Formula	Symmetry	Case	Functional	Result	lab value
orthorhombic ordered Hg0.2Zn0.8S0.6Se0.4	No. 44	(100) plane strained biaxially by +1.2%	Stillinger-Weber (force field)	cell volume per atom 22.3 Å³/atom	-
rock-salt ScSb	Fm-3m	-	LDA	electronic density of states near the Fermi level (within about 0.2 eV) 0.185 states/eV per atom; Fermi velocity averaged over the Fermi surface 6.872 10⁵ m/s	-
HfAuGa	P-62m	on the lattice of HfRhGa	MACE-MPA-0 (machine-learned potential)	Hill shear modulus 66.75 GPa; polycrystalline Young's modulus (Hill) 182.4 GPa; stiffness matrix element C11 316.5 GPa; stiffness matrix element C12 181.8 GPa; stiffness matrix element C13 204.8 GPa; stiffness matrix element C33 246.3 GPa	-
orthorhombic GeSi5	No. 21	-	r2SCAN	cell volume per atom 20.5 Å³/atom	-
triclinic Sc4Ta2O11	No. 2	-	r2SCAN	me* 2.49 m_0	-
monoclinic Cu2SiSe3	No. 8	-	rSCAN	electronic density of states near the Fermi level (within about 0.4 eV) 0.117 states/eV per atom	-
hexagonal tungstia	No. 191	[1-100], [0001] shear strain component = +3.38%	PBEsol	me* 0.24 m_0	unstrained WO3 (P21/c): electron mass 0.9 m_e (298 K, approximate value)
C20H14N2S6	P21/c	at 4.5 GPa	rVV10	lowest zone-center optical phonon frequency (negative if imaginary) 44.78 cm^-1	-
tetragonal Na4UO5	No. 87	+1.5% [001] uniaxial strain	r2SCAN	unit cell dimension a 7.449 angstrom; c lattice constant 4.702 angstrom; theoretical density 5.219 g cm⁻³; mean nearest-neighbour distance 2.177 angstrom; shortest O–X distance (X in the first shell) 2.019 angstrom; d_max from O to its first coordination shell 2.368 angstrom	unstrained Na4UO5 (I4/m): a = 7.549, c = 4.637 Å (300 K, powder X-ray diffraction)
rhombohedral Ti3WC2N2	No. 166	-	r2SCAN	formation energy -1.26 eV atom⁻¹	-
tetragonal mercury chromite	No. 141	under biaxial strain of -3% in the (100) plane, other dimensions fixed	HISS	calculated Eg^dir 4.164 eV; largest local magnetic moment (spin contribution) 2.455 μB	HgCr2O4 (Fd-3m): ordered moment 1.74 μB (for Cr, assuming a single magnetic phase, at a low temperature, by neutron diffraction, on a polycrystal)
tetragonal Zr5Zn2Al	No. 139	-	r2SCAN	theoretical density 6.471 g cm⁻³; mean nearest-neighbour distance 2.958 angstrom; unit cell dimension a 4.391 angstrom; c lattice constant 16.34 angstrom; ⟨dNN⟩ (Zr site, 12-fold coordination) 3.046 angstrom	-